Compound, Space group, Case, Method, Remark, Result, expt.
Ba2MnWO6, I4/mmm, "Ta substituting for W, 1 in 4", HISS, not the ground state, calculated HOMO-LUMO energy gap ΔE_HL 0.000 eV; total spin moment m_s of the cell 19 μ_B; largest local spin magnetic moment μ_spin 4.328 μ_B, -
wolframite-type gallium tantalate, "P2/c, #13", "strontium dopant on a tantalum site, 1 in 4", DD-r2SCANH, -, calculated width of the largest electronic gap close to E_F 2.963 eV; calculated HOMO-LUMO energy gap ΔE_HL 2.168 eV; total spin moment m_s of the cell 3 μ_B; largest local spin magnetic moment μ_spin 0.688 μ_B, "undoped GaTaO4 (P2/c): band gap = 4.61 eV (powder, diffuse reflectance)"
ZrHf4Se8Te2, "Cm, #8", "two-dimensional structure, 1 layer", HSE06+D3(BJ), -, calculated band gap 0.51 eV, -
Ge2SbTe4, C2/m, "(110) surface, 3.9 Å film", HSEsol, -, N(E) within ~0.2 eV of E_F 0.381 states/eV per atom, -
CuNiCo2, "P3m1, #156", -, SCAN+rVV10, -, N(E) within ~0.4 eV of E_F 0.695 states/eV per atom; spin polarization near E_F -56.06 %; largest local spin magnetic moment μ_spin 1.830 μ_B, -
In3PAs2, "P-3m1, #164", "neutral missing indium atom (next to 6 As), 24-atom cell", DFT (r2SCAN), -, N(E) within ~0.4 eV of E_F 0.509 states/eV per atom, -
Ga2In3P2As3, "Cm, #8", -, r2SCAN+D3(BJ)-ATM, -, m_h* (harmonic average over directions) 0.123 m₀, -
InPt2ScSr, "I-4m2, #119", "magnesium dopant on an indium site, 1 in 5", DFT-PBEsol, -, substitutional energy 0.12 eV, -
Cr2Ir9Ni, P4/mmm, "neutral Cr vacancy, 48-atom cell", r2SCAN+rVV10, doubtful, N(E) within ~0.4 eV of E_F 0.858 states/eV per atom; spin polarization near E_F 18.18 %; total spin moment m_s of the cell 1.533 μ_B; largest local spin magnetic moment μ_spin 2.357 μ_B, -
VGe2 (vanadium digermanide), "P6222, #180", -, r2SCAN+D3(BJ)-ATM, -, N(E) within ~0.2 eV of E_F 0.591 states/eV per atom, -
BaCo2Ge2, I4/mmm, "(100) surface, 5.9 Å film", DFT-PBEsol, -, electron work function 3.35 eV, -
BiMg4K2Rb2Sb3, "I4mm, #107", -, DFT-PBEsol, -, isotropic aggregate V_S 1.893 km s⁻¹; Debye temperature Θ_D from the average sound velocity 195.2 K, -
Zn4RuSc2, "P4/nmm, #129", "(100) face, 13.4 Å film", DFT-PBEsol, -, electron work function 4.11 eV, -
AgLiC2, "P-6m2, #187", "(11-20) face, 9.4 Å film", r2SCAN+rVV10, -, E_vac − E_CBM 4.30 eV, -
MnTiBa2Se6, "P-3m1, #164", -, hybrid DFT (HSE06), -, total magnetic moment per atom 0.30 μB per atom, -
OsK2CsO4, "I-4m2, #119", "(100) face, 12.8 Å film", hybrid DFT (HSE06), -, total magnetic moment per atom 0.12 μB per atom, -
In2AsBi, "I-42d, #122", "gallium dopant on an indium site, 1 in 16", WC, -, calculated HOMO-LUMO energy gap ΔE_HL 0.030 eV, -
Ga6Ag5Mg, "C2/m, #12", "neutral missing gallium atom (site 2 of 2), 36-atom cell", DFT-PBEsol, -, N(E) within ~0.4 eV of E_F 0.323 states/eV per atom, -
MgScRhPt, F-43m, "(110) surface, 6.7 Å film", DFT (r2SCAN), -, electron work function 4.18 eV, -
Mo2SeTe3, Pm, "sheet, 1 layer", r2SCAN+D3(BJ), -, cleaving energy 0.39 J/m², -
MnFe2Ni3, C2/m, "(100) surface, 11.1 Å film", PET-OMat-S (machine-learned potential), -, surface formation energy 2.42 J/m², -
Bi2RbBr7, "P-1, #2", "(110) face, 12.7 Å film", DFT-PBEsol, -, ionisation energy 5.71 eV, -
ScYTe3, "P21/m, #11", "(010) face, 6.3 Å film", DFT-PBEsol, -, E_vac − E_CBM 4.34 eV, -
Sn2MoNb5, "P-4m2, #115", -, DFT (r2SCAN), -, unit-cell parameter a 5.255 Å; lattice parameter c 5.280 Å; crystal density 9.087 g/cm³; average nearest-neighbor distance ⟨d_NN⟩ 2.699 Å; average distance d_avg from Mo to the 14 nearest atoms 3.053 Å, -